First-principles data

DFT-PBEsol predicts that CaMg3O4 (#65) has a lowest optical phonon at the zone centre (negative if imaginary) of 204.9 cm⁻¹, a mean lattice thermal conductivity at 300 K of 15.34 W/(m K) and a mean lattice thermal conductivity at 300 K with a single isotope of each element of 15.73 W/(m K).

DFT-r2SCAN predicts that HfN3NbZr (#156) ((0001) biaxial strain, ε = -2.25%) has a lattice constant a of 3.122 Å, a lattice constant c of 7.946 Å, a density of 10.02 g/cm³, a mean distance to the nearest neighbour of 2.216 Å, a shortest distance from Nb to its first shell of neighbours of 2.213 Å and a longest distance from Nb to its first shell of neighbours of 2.249 Å.

rVV10 gives ordered Hf0.5Zr0.25Ti0.25Se2 (#12) (remark: without LO-TO splitting) a highest zone-center phonon of 238 cm⁻¹.

Experiment gives CdTe (F-43m) a density of 5.85 g/cm³ (300 K). DFT-r2SCAN gives cadmium telluride (#136) a density of 5.368 g/cm³, a mean distance to the nearest neighbour of 2.817 Å, a lattice constant a of 7.976 Å, a lattice constant c of 4.669 Å and a mean distance from Cd to its 4 nearest neighbours of 2.846 Å.

SCAN predicts that AgAl2Au (#123) (remark: doubtful) has a mean Fermi velocity of 10.66 10⁵ m/s.

DFT-r2SCAN gives delafossite YCuO2 (R-3m) (-2% biaxial strain in the (11-20) plane) a calculated smallest direct gap of 2.895 eV.

RPA@r2SCAN gives Cl2HIn (#166) a formation energy of -0.65 eV per atom.

HISS predicts that Ra2ZnSO6 (Fm-3m) (remark: doubtful) has a calculated band gap of 2.29 eV.

DFT-HSE06 predicts that ordered CuSn0.5Si0.5O3 (#25) (sheared by +0.75% between the [100] and [010] axes) (remark: not the ground state) has a magnetic moment of 0.20 μB per atom.

DFT (LDA) predicts that AgCu4Pt4Ti (#47) (at 20 GPa) has a density of states within about 0.2 eV of the Fermi level of 0.479 states/eV per atom.

AK13 gives I4LiRb2Tl (#10) (remark: doubtful) a hole mass (harmonic mean over directions) of 1.358 m_e.

DFT (LDA) gives B82-Zr2Al (P63/mmc) a density of states within about 0.2 eV of the Fermi level of 0.905 states/eV per atom.

HISS+SOC predicts that C3GeSi5Sn3 (#8) ((001) biaxial strain, ε = -1.5%) has a volume of 17.4 Å³ per atom.

DFT-r2SCAN gives cubic zinc peroxide ((110) biaxial strain, ε = -0.5%) (remark: without LO-TO splitting) a highest zone-center phonon of 886 cm⁻¹.

DFT-r2SCAN predicts that PbTaNbO6 (Cm) (remark: doubtful) has a hole mass (harmonic mean over directions) of 0.742 m_e.

r2SCAN+D3(BJ) predicts that ordered In0.75Ga0.25Te0.5Se0.5 (#160) (sheared by +0.75% between the [1-100] and [11-20] axes) has an energy relative to the unstrained cell of 0.126 meV/atom and a shear stress of 0.171 GPa.

DFT (LDA) gives magnesium germanium nitride (#122) an electron effective mass of 0.25 electron masses.

PBEsol+DMFT gives B20 nickel monosilicide (#198) ((001) biaxial strain, ε = -3%) a largest lasting moment of a d shell in the paramagnet of 0.031 μB, a largest instantaneous moment of a d shell of 0.961 μB and a mass enhancement of the quasiparticles of 1.108.

Experiment gives unstrained Ni3Sn (Fm-3m) a volume of 13.37 Å³/atom (diffraction). DFT-PBEsol gives Ni3Sn (#139) ((110) biaxial strain, ε = -3%) a volume of 12.2 Å³ per atom.

PET-OMat-S (machine-learned potential) predicts that AlLa2Rh2Si (#99) (using the La2Co2AlSi cell parameters) has a lowest optical phonon at the zone centre (negative if imaginary) of 97.28 cm⁻¹.

DFT-r2SCAN gives Rh3V2 (#71) (at 4 GPa) (remark: without LO-TO splitting) a highest zone-center phonon of 277 cm⁻¹.

DFT-HSE06 predicts that ZnAlPSe (R3m) has a calculated band gap of 2.93 eV.

DFT-r2SCAN gives Nb2GaAl3 (R-3m) (on the lattice of Hf2GaAl3) (remark: without LO-TO splitting) a highest zone-center phonon of 485 cm⁻¹.

rVV10 gives BrCN (#59) (at 2 GPa) a volume of 18.8 Å³ per atom.